Simulation summary

Formula	Symmetry	System	Method	Calculated lowest direct band-gap energy E_dir [eV]	experimental value
InBN2	R3m	-	GW (G0W0@PBE)	1.649	-
chalcopyrite silver gallium selenide	-	biaxial ε_∥ = -2.4%, (001) plane	DFT (PBE)	0.220	unstrained AgGaSe2 (I-42d): band gap = 1.76 eV (powder, room-temperature reflectance)
Sn2SiGeO8	Pmmm	+1% uniaxial strain along [100], other dimensions held	DFT (PBEsol)	0.910	-
K4ZnP2	R-3m	-0.5% biaxial strain in the (0001) plane	HSE06@PBE	1.785	-
Ba2ZnN2	I4/mmm	-1% biaxial strain in the (100) plane	DFT-LDA	0.300	-
GeIn3SbS7	P3m1, No. 156	-	HSE03	1.247	-
Na4TiP2O9	Cmme, No. 67	+2% strain applied along the [001] axis	DFT (PBEsol)	2.957	-
Al3B5N8	Pmm2, No. 25	-	r2SCAN meta-GGA	3.546	-
Ca3LaTa3O12	R3m, No. 160	lattice fixed to that of Sr3LaTa3O12	DFT (PBEsol)	3.077	-
HfZrS4	P3m1	-	HSE06 hybrid DFT	2.470	-
KInHf2O6	P4/mmm, No. 123	P = 7.5 GPa	GLLB-SC	2.042	-
CdHgTe2	P3m1, No. 156	biaxial ε_∥ = -1%, (0001) plane	HSE06 hybrid DFT	0.419	-
AlBNAs	P-6m2, No. 187	+1% (0001) biaxial strain, out-of-plane dimension fixed	SCAN	1.071	-
Sc2PbSnO6	R3, No. 146	-	HSE06 hybrid DFT	3.542	-
InGaAlN3	Cm, No. 8	-	DFT (PBEsol)	1.230	-
Cu2Al2S3Se	C2	-	GW (G0W0@PBE)	2.280	-
InSbNP	P3m1, No. 156	-	PBE+D4	0.287	-
Ge3Si13	Cm, No. 8	+1.6% (001) biaxial strain, out-of-plane dimension fixed	HSE06@PBE	1.445	-
Zn2SnSiO6	R3	+3% biaxial strain in the (11-20) plane, other dimensions held	HSE06@PBE	3.348	-
ScAlNb2O8	Cm, No. 8	lattice fixed to that of LuAlNb2O8	DFT (PBE)	3.638	-
ZrSiC2	P3m1, No. 156	-	r2SCAN meta-GGA	0.950	-
PbLaScO4	I4mm, No. 107	-	GW (G0W0@PBE)	3.003	-
tin monoxide (SnO)	Pmn21, No. 31	+2% strain applied along the [001] axis	HSE06+D3(BJ)	2.588	unstrained SnO (P4/nmm): smallest direct gap = 2.27 eV
InGa5N6	Cm, No. 8	-	HSE06@PBE	2.455	-
yttrium tantalate (YTaO4)	P-4m2, No. 115	-	GW (G0W0@LDA)	4.430	YTaO4 (C2/c): band gap = 5.0 eV (transmittance)
LiI	Fm-3m	-	HSE06 hybrid DFT	5.135	band gap = 6.0 eV
SnSrHf2O6	Amm2, No. 38	-	PBE0@PBE	5.236	-
chalcopyrite CuGaSe2	I-42d	+1% uniaxial strain along [110], other dimensions held	HSEsol	1.214	unstrained CuGaSe2 (chalcopyrite, I-42d): band gap = 1.68 eV (300 K)
Ca4PSbO	I4mm, No. 107	lattice fixed to that of Ca4AsSbO	MS2	1.630	-
SnGeN2	P21/c, No. 14	-	PBE0	2.974	-
Zn2Hg2S3Se	Pmm2, No. 25	+1.6% strain applied along the [100] axis	HSE06@PBE	1.152	-
ScCu2InO4	P-3m1, No. 164	biaxial ε_∥ = -3%, (0001) plane	LAK	1.745	-